PBEsol run on tetragonal AlAgTa (I4mm) finished: product of resistivity and electron mean free path, averaged over directions = 14.65 10⁻¹⁶ Ω m², basal-plane ρλ = 14.80 10⁻¹⁶ Ω m², ρ_0λ along c = 14.36 10⁻¹⁶ Ω m², ν_H = 0.332, polycrystalline longitudinal elastic wave velocity v_l = 4.603 km s⁻¹, S-wave velocity of the polycrystalline material = 2.308 km s⁻¹
PET-MAD-S 1.6 (machine-learned potential) run on zinc-blende BP (F-43m), -1.2% biaxial strain in the (111) plane finished: strain energy = 4.722 meV per atom, mean in-plane stress (negative in compression) = -5.601 GPa
r2SCAN run on trigonal CsGeSbI6 (P312), with the lattice vectors of TlGeSbI6 finished: direction-averaged optical dielectric constant = 5.172, isotropically averaged refractive index n(λ → ∞) = 2.274
r2SCAN run on trigonal Zn8SSe7 (P3m1) finished: volume per atom = 22 Å³ per atom
PBEsol run on Cs6OSe2 (P-3m1) finished: elastic tensor component C33 = 26.19 GPa, elastic tensor component C44 = 5.42 GPa, ν_H = 0.306, polycrystalline longitudinal elastic wave velocity v_l = 2.348 km s⁻¹, S-wave velocity of the polycrystalline material = 1.242 km s⁻¹, θ_D^el = 124.4 K
HSE06 run on tetragonal Cs2SeI4 (I4/mmm), ε_biax = +2.4% in the (001) plane, all other strains zero finished: calculated bandgap energy = 2.6 eV
r2SCAN-L run on orthorhombic Al2V (Cmmm) finished: average DOS within approximately ±0.2 eV of the Fermi level = 0.672 states/eV per atom
PBEsol run on cubic InAgLaMg (F-43m) finished: a = 7.270 Å, crystal density = 6.670 g/cc, average nearest-neighbour interatomic distance = 3.148 Å
HSE06 run on tetragonal NbInNa2O4 (I-42m) (remark: doubtful: it relaxed to a cell whose proportions differ from the given one's by over 8%) finished: m_e* = 0.61 m_e
PBEsol run on tetragonal InAgZn2Te4 (I-42m) finished: volume per atom = 30 Å³ per atom
r2SCAN run on NiAs-type titanium monoselenide, +1% (11-20) biaxial strain finished: volume per atom = 17 Å³ per atom; vs expt.: unstrained TiSe (P63/mmc): volume = 17.06 Å³/atom (diffraction)
LDA run on tetragonal Al3AgAs2Se2 (P-4m2) finished: calculated minimum vertical band gap = 0.892 eV
r2SCAN run on orthorhombic Be2CdS2Se (C222) finished: calculated minimum vertical band gap = 2.284 eV
r2SCAN+D3(BJ)-ATM run on triclinic SnBa4GeSeS7 (P1) finished: m_e* = 0.55 m_e
vdW-DF2 run on 1T-platinum diselenide, under uniaxial strain of +1.5% in the [11-20] direction finished: average DOS within approximately ±0.2 eV of the Fermi level = 0.112 states/eV per atom, strain energy = 1.634 meV per atom, uniaxial tensile stress (negative in compression) = 1.221 GPa
r2SCAN run on K3VO4 (I-42m), -1% biaxial strain in the (001) plane (remark: without LO-TO splitting) finished: maximum zone-center phonon frequency (no LO-TO splitting) = 831 cm-1
r2SCAN run on orthorhombic Pd8CuCo (Cmmm), under 6 GPa pressure finished: lowest zone-centre optic mode frequency (negative when imaginary) = 91.10 cm-1
HLE17 run on GaSe (C2/m) finished: calculated minimum vertical band gap = 1.878 eV; vs expt.: GaSe (phase not stated): smallest direct gap = 2.11 eV (77 K, at zone centre, electroreflectance)
HISS+SOC run on RbAu2PS4 (I222) finished: calculated bandgap energy = 3.0 eV
r2SCAN+rVV10 run on Co4In3Ge (Pmmm) finished: magnetic moment = 0.4 μB/atom
LDA run on trigonal PtLaSbO6 (P312), +0.8% (0001) biaxial strain finished: volume per atom = 13 Å³ per atom
PBEsol run on monoclinic Ti2ScLuO7 (C2) finished: static dielectric constant κ = 15
rVV10 run on NBrCl (P-1), +1.6% biaxial strain in the (100) plane finished: calculated minimum vertical band gap = 1.500 eV
r2SCAN run on monoclinic W2VCN2 (C2), under 5 GPa pressure finished: average DOS within approximately ±0.2 eV of the Fermi level = 0.340 states/eV per atom